First-principles data

CoI₂ [R-3m] by r²SCAN+rVV10 => calculated band gap Eg 1.01 eV
Tl₃LuNb₂O₈ [P-3m1] by r²SCAN+rVV10 => formation enthalpy -2.42 eV atom⁻¹
SrReN₃ [R3m] by HSE => calculated band gap Eg 1.42 eV
Pu2MgRu [P4/mmm] by GGA-PBE => mean atomic volume 23.1 Å3/atom
KCr5Te8 [C2/m] by GGA-PBE => max. atomic moment 2.96 μB, Js 0.09 T, magnitude of the spin polarization at the Fermi level 85 %, magnetic energy difference ΔE = E_other − EFM (lowest-energy other order) -5 meV per magnetic atom
Sc₂CuHg [Fm-3m] by GGA-PBEsol => magnetization M 0.00 μ_B/atom
CsGa27Ge25Te26 [P1], no spin by r²SCAN+rVV10 => bulk modulus B 15 GPa
Ni₂Cu₃Zn₂ [R-3m] by r²SCAN => bulk modulus B 166 GPa
Re2Co21B6 [Fm-3m] by r²SCAN (remark: the magnetic order is undecided) => max. atomic moment 2.11 μB, Js 0.99 T, magnitude of the spin polarization at the Fermi level 56 %
B₂O₃ [Cmcm] by r²SCAN+rVV10 => modulus of rigidity (G) 47 GPa, tensile modulus 113 GPa; vs experiment: B2O3 (amorphous): shear modulus = 6.8 GPa (glass, listed for glass transition range), Young's modulus = 17 GPa
Ti₃Ni₇Be₂ [R-3m] by r²SCAN => formation enthalpy -0.34 eV atom⁻¹
MnFeCrTcO6 [R3] by r²SCAN+U => ρ_calc 5.65 g/cm^3, decomposition energy (negative if stable) 51 meV atom⁻¹
CdP₈Te [Pc] by r²SCAN+rVV10 => ρ_calc 3.48 g/cm^3, decomposition energy (negative if stable) 17 meV atom⁻¹, E_coh 3.31 eV atom⁻¹
LiMgAlAs₂ [P-4m2] by r²SCAN+rVV10 => magnetization M 0.00 μ_B/atom
SrNiPd₄Sb₃ [Cmc2₁], without spin polarization by r²SCAN => formation enthalpy -0.58 eV atom⁻¹
AcSn₂IBr₆ [P2₁/m] by HSE => calculated band gap Eg 3.12 eV
Ca₂TiReO₆ [P2₁/c] by r²SCAN+U => formation enthalpy -2.93 eV atom⁻¹
SbTeF [P6₃mc] by HSE => calculated smallest valence-to-conduction band separation at the same k-point 1.75 eV
double perovskite Pb₂MgTeO₆ [R-3] by GGA-PBE => mean atomic volume 13.3 Å3/atom; vs experiment: Pb2MgTeO6 (Fm-3m): volume = 12.72 Å³/atom (diffraction)
Eu₂Ru₃IrAs₄ [C222] by r²SCAN => bulk modulus B 84 GPa
InGeTe3 [R-3] by HSE => calculated band gap Eg 1.15 eV
Lu2CdSe4 [Fd-3m], gap: G0W0, wavelength: 589, thickness: 500 by r²SCAN+rVV10 with independent particles and G0W0's gap => difference in optical absorption threshold between polarizations 0.00 eV, linear absorption coefficient at a wavelength of 589 nm 1.09 per μm, photovoltaic efficiency limit for an absorber thickness of 500 nm 16.4 %, independent-particle electronic dielectric constant 5.96
CsCuBr₃ [C222₁] by r²SCAN+rVV10 => current spin polarization P (maximized over direction) 0.0 %
LiOH [P4/nmm] by rev-vdW-DF2 => E_exfol 15.1 meV/Å²